First-principles data

| Compound | Symmetry | Case | Method | Remark | Result | measured |
|---|---|---|---|---|---|---|
| Y6Bi5Te | C2/m | (010) surface, 6.6 Å film | HISS | doubtful: it includes the strain energy of another functional's geometry | γ_surf 1.17 J/m^2 | - |
| tetragonal U3Si | - | - | r2SCAN | - | mean atomic volume 18.9 Å3/atom | volume = 19.77 Å³/atom (diffraction) |
| LuGaB2O5N | P1 | near configuration | PBEsol | - | calculated ε(lowest unoccupied) − ε(highest occupied) 0.512 eV | - |
| GeBi2Te4 | R-3m | Ta at the Ge position (Ta_{Ge}), on 1 of 4 sublattice sites | r2SCAN | doubtful: it includes the strain energy of another functional's geometry | energy of substitution 1.07 eV | - |